{"compound": "ZnHg3Te4", "space_group": "R3m", "method": "vdW-DF-cx", "volume [Å^3/atom]": 33}
{"compound": "CdAu", "space_group": "R-3m", "method": "PET-OMAD-S (machine-learned potential)", "volume [Å^3/atom]": 18, "expt.": "CdAu (Pm-3m): volume 18.30 Å³/atom (diffraction)"}
{"compound": "YAuAgIn", "space_group": "F-43m", "method": "PBEsol", "volume [Å^3/atom]": 20}
{"compound": "B2Cl3I3", "space_group": "Pm", "system": "under 4.5 GPa", "method": "PET-OMat-S+D3(BJ) (machine-learned potential)", "volume [Å^3/atom]": 25}